| Compound | Space group | System | measured | Functional | Remark | Result |
|---|---|---|---|---|---|---|
| Zn2Ga | I4/mmm, no. 139 | neutral Zn-on-Ga antisite, 27-atom supercell | - | DFT-HSE06 | - | DOS near E_F (about ±0.4 eV) 0.195 states/eV per atom |
| TiMo2TaSi4 | Pmm2, no. 25 | neutral Si vacancy (next to 4 Mo, 6 Si, 1 Ta and 1 Ti), 32-atom supercell | - | DFT-r2SCAN | - | DOS near E_F (about ±0.4 eV) 0.510 states/eV per atom |
| In4GaAl2As7 | R3m, no. 160 | neutral Al vacancy (site 2 of 2), 42-atom supercell | - | DFT (LDA) | doubtful | total spin moment per cell 0.000 μB; highest spin magnetic moment among all atomic sites 0.000 μB |
| V3B4 | Immm, no. 71 | - | a = 2.986, b = 3.03, c = 13.18 Å (diffraction, on the paper's own axes), density = 5.44 g/cm³ (D7b, Mn3B4 type, X-ray density) | DFT-r2SCAN | - | cell length a 2.968 Å; b-axis length 3.025 Å; unit-cell parameter c 13.15 Å; calculated density 5.513 g/cc; ⟨d_NN⟩ 1.951 Å; shortest interatomic distance 1.725 Å |
| PdAg8 | I4/mmm, no. 139 | neutral Ag vacancy (next to 10 Ag and 2 Pd), 27-atom supercell, Pd-rich conditions | - | DFT-HSE06 | doubtful: it includes the strain energy of another functional's geometry | E_f 0.92 eV |
| Li2BF5 | I41/amd | neutral F vacancy (4-fold site), 32-atom cell, from the pure elements | - | SevenNet-l3i5 (machine-learned potential) | - | E_f 4.83 eV |
| In2Ga2SSe3 | Pm, no. 6 | - | - | rev-vdW-DF2 | - | formation energy per atom -0.54 eV per atom |
| KNbO3 | Amm2 | Zr substituting for Nb, 1 in 8 | - | r²SCAN+D3(BJ)-ATM | doubtful: the moment doesn't fit the electron count, so bands are partly filled on this k-mesh | total spin moment per cell 0.555 μB; highest spin magnetic moment among all atomic sites 0.044 μB |
| Tl2HgSiSe4(100) | I-42m, no. 121 | 11.9 Å thick film | - | DFT-r2SCAN | - | calculated VBM–CBM gap 1.32 eV |
| In3Ga3S2Te4 | Cm, no. 8 | - | - | HSE06+D3 | - | mean layer spacing 7.904 Å |
| Pt2SSe2Te | P2_1, no. 4 | substitutional P on the Se site (next to 2 Pt and 1 Te), 6.25% P doping | - | revPBE0 | - | calculated HOMO-LUMO gap 1.163 eV; total spin moment per cell 1 μB; highest spin magnetic moment among all atomic sites 0.277 μB |
| Ni6BSi2 | P31m, no. 157 | neutral B-on-Si antisite, 27-atom supercell | - | DFT-r2SCAN | - | DOS near E_F (about ±0.4 eV) 0.507 states/eV per atom |